DFT results

Within GFN1-xTB (tight binding), WSSe [No. 156] (-0.75% uniaxial strain parallel to [11-20]) is found to have a volume per atom of 17.8 Å3/atom. Within LAK, C14 YMg2 [No. 194] is found to have a DOS near EF (about ±0.4 eV) of 0.882 states/eV per atom. IrPtSi2 [No. 31] (uniaxial strain ∥ [100]: +1%, transverse dimensions constant) was studied in PBE, where its DOS near EF (about ±0.2 eV) equals 0.134 states/eV per atom, its strain energy per atom equals 1.348 meV/atom and its tension-positive uniaxial stress equals 2.862 GPa. CrTaS4 [No. 187] (+4.5% biaxial strain parallel to (0001), zero out-of-plane strain) was studied in LDA, where its DOS near EF (about ±0.2 eV) equals 0.609 states/eV per atom. HfTaAlC [P-3m1] was studied in SCAN, where its DOS near EF (about ±0.2 eV) equals 0.299 states/eV per atom. Zr2CN [No. 12] (ε_biax = +1.2% in the (001) plane) was studied in PBE, where its DOS near EF (about ±0.2 eV) equals 0.267 states/eV per atom, its strain energy per atom equals 5.554 meV/atom and its mean in-plane normal stress in the tension-positive convention equals 5.961 GPa. Within HSE06@PBE, 2H-WS2 [No. 194] is found to have a computed band-gap energy of 1.50 eV. Measurements on it find a band gap of 1.35 eV (2H, single crystal, 300 K, indirect, optical absorption). AuB3O6 [No. 5] (keeping the LaB3O6 lattice) was studied in MACE-MPA-0 (machine-learned potential) (remark: without LO-TO splitting), where its top zone-centre optical mode equals 1293 cm-1. TiWO5 [No. 107] was studied in B3LYP, where its computed band-gap energy equals 2.22 eV. Nb4Ni4Si7 [No. 139] was studied in PBE, where its volume per atom equals 13.4 Å3/atom. Ti4Nb4Si5Ge3 [No. 6] (-1.5% uniaxial strain parallel to [100]) was studied in PBEsol, where its maximum first-shell bond length around germanium equals 3.112 Å and its average lateral strain equals 0.640 %. Ba2CuTeO6 [No. 139] was studied in MACE-MPA-0 (machine-learned potential) (remark: doubtful: it relaxed to a cell whose proportions differ from the given one's by over 8%), where its volume per atom equals 14.5 Å3/atom. Experimentally, Ba2CuTeO6 (I4/m) has a volume of 13.50 Å³/atom (diffraction). ZnSe [No. 186] (keeping the MnSe lattice) was studied in PET-OMat-S (machine-learned potential), where its bulk modulus K equals 34 GPa. In the lab, unstrained ZnSe (zincblende, F-43m) shows a bulk modulus of 60 GPa. Within PBE, MnBi2SnO6 [No. 8] is found to have a lattice parameter a of 5.976 Å, a cell parameter along the b axis of 5.785 Å, a c lattice constant of 8.925 Å, a crystallographic density Dx of 7.417 g cm⁻³, an average distance from each atom to its closest neighbor of 2.067 Å and a lattice parameter β (conventional cell) of 93.77 deg. 1T-PtTe2 (ε_biax = -2% in the (10-10) plane) was studied in PBE+D3(BJ), where its DOS near EF (about ±0.2 eV) equals 0.431 states/eV per atom, its strain energy per atom equals 8.017 meV/atom and its mean in-plane normal stress in the tension-positive convention equals -2.675 GPa. HfZrO4 [Cmmm] (+2% uniaxial strain along [100]) was studied in PBEsol, where its volume per atom equals 12.7 Å3/atom. Within PBEsol, Co3Ta2Si4 [No. 164] is found to have a crystallographic density Dx of 8.559 g cm⁻³, an average distance from each atom to its closest neighbor of 2.325 Å, a lattice parameter a of 3.841 Å, a c lattice constant of 9.886 Å and an average Ta-site bond length (10 nearest neighbors) of 2.725 Å. ZnInAlO4 [No. 160] was studied in r2SCAN, where its formation enthalpy equals -2.29 eV atom⁻¹. Within PBEsol, RbPb2I5 [No. 140] (ε_biax = +0.75% in the (110) plane) is found to have a lattice parameter a of 8.878 Å, a c lattice constant of 15.56 Å, a crystallographic density Dx of 6.142 g cm⁻³, an average distance from each atom to its closest neighbor of 3.243 Å, a shortest Pb–neighbor distance in the first coordination shell of 3.131 Å and a maximum first-shell bond length around lead of 3.504 Å. Within PBEsol, Sn2GeSiO8 [No. 65] (+4.5% biaxial strain parallel to (001), zero out-of-plane strain) is found to have a computed lowest direct bandgap of 0.333 eV. Within SevenNet-0 (machine-learned potential), CrTaN2 [No. 123] is found to have a Hill-averaged shear modulus GH of 52.47 GPa, an E_VRH of 150.2 GPa, an elastic constant C11 of 436.6 GPa, an elastic constant C12 of 424.5 GPa, an elastic constant C13 of 218.7 GPa and an elastic constant C33 of 663.6 GPa. Within PBE, Ho2Mn3Os [Ama2] is found to have a formation enthalpy of -0.11 eV atom⁻¹. Pb3Nb2SnO9 [No. 99] was studied in PBEsol, where its DOS near EF (about ±0.4 eV) equals 0.215 states/eV per atom. Within r2SCAN, CdCl2-type NiCl2 [No. 166] (at 4.5 gigapascals) is found to have a maximum spin magnetic moment on a single atom of 1.578 Bohr magnetons. As measured, NiCl2 (CdCl2 type, R-3m) at ambient pressure has an ordered moment of 2.11 μB (for Ni).